First-principles data

K₃Ag₃Bi₂ (R3̄m) by r²SCAN+D3(BJ) -> lowest optical phonon at the zone centre (negative if imaginary) 48.96 cm⁻¹
TlCdInI₅Br (P1) by HSE06 -> formation energy -0.79 eV/atom
ZrRuRhZn (Pmmm) by r2SCAN -> density of states within about 0.2 eV of the Fermi level 0.509 states/eV per atom, mean Fermi velocity 4.281 10⁵ m/s, Drude plasma energy (mean over directions) 4.662 eV, resistivity times mean free path, ρλ (mean over directions) 12.62 10⁻¹⁶ Ω m²
KB₂BiO₆ (R3̄) by r2SCAN -> formation energy -1.96 eV/atom
CdHgZn2S4 (R3m) by LDA -> formation energy -0.64 eV/atom
Li3Sr3P2Sb (P-62m) by vdW-DF2 -> elastic constant C13 19.67 GPa, elastic constant C33 88.41 GPa, elastic constant C44 31.98 GPa, Poisson's ratio (Hill average) 0.223, longitudinal speed of sound in a polycrystal 4.559 km/s, transverse speed of sound in a polycrystal 2.722 km/s
K₃OI (Pm3̄m) by LDA -> volume 27.1 Å³/atom [measured: volume 29.49 Å³/atom (diffraction)]
HfZr₂TiN₄ (Pmm2) by PBEsol -> volume 11.1 Å³/atom